Computed values

At the revTPSS level, hafnon (hafnium(IV) silicate) shows a volume of 11 Å³ per atom. Experimentally, it has a volume of 10.73 Å³/atom (diffraction).

According to RS-DDH, ScAl4P3Se3 [Pmm2, orthorhombic] has a calculated band gap of 1.5 eV.

At the DFT-PBEsol level, InAl5As3P3 [P3m1, trigonal] ((0001) biaxial strain, ε = -1%) shows an energy relative to the unstrained cell of 2.306 meV/atom and a mean in-plane stress, positive in tension of -1.671 GPa.

At the DFT-HSE06 level, Pt4AgTiCu4 [Pmmm, orthorhombic] ((100) biaxial strain, ε = -3%) shows a calculated band gap of 0.0 eV.

At the rSCAN level, W2IrCu [Cmmm, orthorhombic] shows a density of states within about 0.2 eV of the Fermi level of 0.583 states/eV per atom.

At the PET-MAD-S 1.6 (machine-learned potential) level, In4AsPBi2 [I-4] (+0.75% biaxial strain in the (001) plane) (remark: without LO-TO splitting) shows a top optical phonon of 286 cm⁻¹.

At the PET-OMat-S (machine-learned potential) level, TaRh [Pnma, orthorhombic] shows a lowest optical phonon at the zone centre (negative if imaginary) of 91.14 cm⁻¹.

According to PET-OMat-S (machine-learned potential), In2BNAs2 [Cm, monoclinic] has a shear modulus (Hill average) of 35.41 GPa, a Young's modulus (Hill average) of 92.20 GPa, a Poisson's ratio (Hill average) of 0.302, a longitudinal speed of sound in a polycrystal of 4.617 km/s, a transverse speed of sound in a polycrystal of 2.460 km/s and an elastic Debye temperature of 306.0 K.